Computed values

## Ti3O in Cmmm, orthorhombic
DFT (r2SCAN) results
E_form: -1.54 eV atom⁻¹

## Rb3AsSe4 in I-43m
BEEF-vdW results
E_form: -0.84 eV atom⁻¹

## TaMoPt2Al4 in Pmmm, orthorhombic
DFT-PBEsol results
E_form: -0.48 eV atom⁻¹

## ordered Hf0.25Ti0.75N in Pm-3m, cubic
DFT (LDA) results
remark: doubtful: it includes the strain energy of another functional's geometry
E_form: -2.14 eV atom⁻¹

## PdPtBr6 in R-3
DFT-PBEsol results
remark: doubtful: a missing or small moment may come from starting with too little spin, or none
E_form: -0.38 eV atom⁻¹

## CsRbLi2Cl4 in Amm2, orthorhombic
MS1 results
E_form: -2.02 eV atom⁻¹

## CuSiBiS in R3m, rhombohedral
DFT (r2SCAN) results
E_form: -0.10 eV atom⁻¹

## Zn2Ge in Fm-3m, cubic
DFT (LDA) results
E_form: 0.10 eV atom⁻¹

## BaPbI in R-3m
rev-vdW-DF2 results
E_form: -1.29 eV atom⁻¹

## Ta2NbAsP2 in Amm2, orthorhombic
TM results
E_form: -0.92 eV atom⁻¹

## Na2HgTe2 in I4/mmm, tetragonal
DFT (r2SCAN) results
E_form: -0.71 eV atom⁻¹

## Co4Ni5PtCu2 in I4/mmm, tetragonal
DFT-PBEsol results
E_form: -0.01 eV atom⁻¹

## LaPtAs in I41md, tetragonal
SevenNet-0 (machine-learned potential) results
E_form: -1.33 eV atom⁻¹

## La2Sb in P4/nmm, tetragonal
DFT (r2SCAN) results
E_form: -1.04 eV atom⁻¹
expt.: La2Sb (I4/mmm): formation enthalpy = -293.8 kJ/mol (300 K, direct-reaction isoperibol calorimetry)

## Ti2VPt in P4/mmm, tetragonal
MACE-MPA-0 (machine-learned potential) results
E_form: -0.52 eV atom⁻¹

## Li2HfI6 in R-3, rhombohedral
r²SCAN+rVV10+SOC results
E_form: -1.46 eV atom⁻¹

## ordered HgS0.8Te0.2 in R3m, rhombohedral
r²SCAN+D3(BJ)-ATM results
E_form: -0.22 eV atom⁻¹

## FrAu3S2 in P-3m1, trigonal
DFT-PBEsol results
E_form: -0.43 eV atom⁻¹

## SnPb3O6 in R3, rhombohedral
SevenNet-0 (machine-learned potential) results
E_form: -1.01 eV atom⁻¹

## Rb2PdOSe in Imm2, orthorhombic
r²SCAN+D3(BJ)-ATM results
E_form: -1.03 eV atom⁻¹

## TaTiN2 in P-62m, hexagonal
MS2 results
remark: doubtful: it includes the strain energy of another functional's geometry
E_form: -1.33 eV atom⁻¹

## ZrWB4 in Immm, orthorhombic
PET-OMat-S (machine-learned potential) results
E_form: -0.54 eV atom⁻¹

## CsCdClBr2 in P21/m, monoclinic
r²SCAN+D3(BJ)-ATM results
E_form: -1.68 eV atom⁻¹

## La2PtAuZn4 in Amm2, orthorhombic
hybrid DFT (HSE06) results
E_form: -0.67 eV atom⁻¹

## HfV3B8 in P6/mmm, hexagonal
PET-OMat-S (machine-learned potential) results
E_form: -0.78 eV atom⁻¹

## NaLiSO4 in I-4
hybrid DFT (HSE06) results
E_form: -1.93 eV atom⁻¹

## CdIn2PbCl6 in R3, rhombohedral
DFT (LDA) results
remark: doubtful: it includes the strain energy of another functional's geometry
E_form: -1.06 eV atom⁻¹

## YPdZnGe2 in I-4m2
DFT-PBEsol results
E_form: -0.70 eV atom⁻¹

## La4Ni3PtBi4 in P-43m, cubic
MACE-MPA-0 (machine-learned potential) results
E_form: -0.79 eV atom⁻¹

## RuIr3 in I4/mmm
hybrid DFT (HSE06) results
E_form: -0.03 eV atom⁻¹

## tetragonal Pt2Si
DFT (r2SCAN) results
E_form: -0.45 eV atom⁻¹
expt.: formation enthalpy = -213 kJ/mol, or -0.737 eV/atom (298 K)

## HfMoB2 in Amm2, orthorhombic
r²SCAN+SOC results
E_form: -0.77 eV atom⁻¹